iron cobalt boride FeCoB₂ in Amm2, (100) in-plane biaxial strain of +2%; PET-OMat-S (machine-learned potential); atomic volume 8.0 Å^3/atom
Pb₂CaNSb in P4/mmm; PET-OMat-S (machine-learned potential); atomic volume 25.4 Å^3/atom
Co-Ga compound CoGa₂ in P4/mmm; DFT (r2SCAN); atomic volume 14.6 Å^3/atom
Ba2LuInAu2Te6 in C2/m; PET-OMat-S (machine-learned potential); atomic volume 32.3 Å^3/atom
Pt10SnPb in Pmmm; DFT-PBEsol; atomic volume 16.0 Å^3/atom
K₅Co₂S₄Br in I4mm; DFT-PBEsol; atomic volume 25.9 Å^3/atom
manganese nitride Mn₄N in Pm3̄m; DFT (LDA); atomic volume 9.7 Å^3/atom [observed: volume = 11.57 Å³/atom (diffraction)]
zirconium titanium aluminum arsenide ZrTi₅AlAs₂ in Amm2; PET-MAD-S 1.6 (machine-learned potential); atomic volume 17.1 Å^3/atom
cesium gallium selenide CsGaSe₂ in C2/c; DFT (r2SCAN); atomic volume 35.0 Å^3/atom
InGa₂TeSe₂ in P3m1; PET-OMAD-S+D3(BJ) (machine-learned potential); atomic volume 26.0 Å^3/atom
Cr-Rh compound Cr₃Rh₇ in C2/m; DFT (r2SCAN) (remark: not the ground state); atomic volume 13.6 Å^3/atom
Ag₂HgSiSe₂Te₂ in Cm, Cm chemical order, 50% hetero-pairs; DFT-PBEsol; atomic volume 27.8 Å^3/atom
Heusler FeCo₂Ge, (001) in-plane biaxial strain of -1%; DFT-PBEsol; atomic volume 11.2 Å^3/atom
BaBiSe₂F in P4/nmm, uniaxial strain ∥ [110]: +1.5%; hybrid DFT (HSE06); atomic volume 27.4 Å^3/atom
Mg-La-Ru compound MgLa₃Ru in Pm3̄m; WC; atomic volume 33.0 Å^3/atom
C₃I₃As₃ in R3̄c, P = 3 GPa; rVV10; atomic volume 26.2 Å^3/atom